First-principles data

Calculations on S3Se2Sn2Zn3 [R3m, rhombohedral] with PBEsol yield a density of states within about 0.2 eV of the Fermi energy of 0.150 states/eV per atom.
Calculations on At2FLa [R3m, rhombohedral] with HSE06+D3 yield a calculated energy gap of 3.13 eV.
Calculations on Bi2GeLa6 [Amm2, orthorhombic] with LDA (VWN) yield a density of states within about 0.2 eV of the Fermi energy of 1.151 states/eV per atom.
Calculations on Ca3O6W [P21/c, monoclinic] (-1.2% [100] uniaxial strain) with r2SCAN yield a longest center-to-vertex distance in the W coordination polyhedron of 1.941 Å and an average strain perpendicular to the loading direction of 0.343 %.
With SevenNet-0 (machine-learned potential), we obtain for InSnTi4 [P-6m2, hexagonal] (remark: without LO-TO splitting) a highest-frequency Γ mode without LO–TO splitting of 228 cm-1.
Calculations on Sn2As2Te5 [P-3m1] (-1% biaxial strain in the (0001) plane) with rev-vdW-DF2 yield a mean atomic volume of 29.6 Å3/atom.
With GAM, we obtain for Ag3Au2CoSn8 [Pm, monoclinic] (remark: doubtful: it includes the strain energy of another functional's geometry) an enthalpy of formation of 0.16 eV atom⁻¹.
With r2SCAN, we obtain for rhombohedral CuLaO3 ((0001) in-plane biaxial strain of +0.5%) a mean atomic volume of 11.5 Å3/atom. As measured, unstrained CuLaO3 (R-3c) has a volume of 11.54 Å³/atom (diffraction).
Calculations on GaN4Sc2Y [Pmmm, orthorhombic] with r2SCAN (remark: doubtful) yield an electron effective mass of 0.29 m0.
Calculations on BiO2 [C2/c, monoclinic] with AM05 yield a calculated minimum vertical band gap of 1.251 eV. Experiment gives it a band gap of 2.0 eV (powder).
With r2SCAN, we obtain for GeIrMnTi [F-43m, cubic] a hole effective mass (harmonic mean over directions) of 0.340 m0, a G_Hill of 118.0 GPa, a VRH-averaged elastic modulus E of 304.1 GPa, an elastic stiffness c11 of 395.4 GPa and an elastic stiffness c12 of 161.4 GPa.
Calculations on Al4As4SeZn [R3m, rhombohedral] with PBEsol yield a mean atomic volume of 22.8 Å3/atom.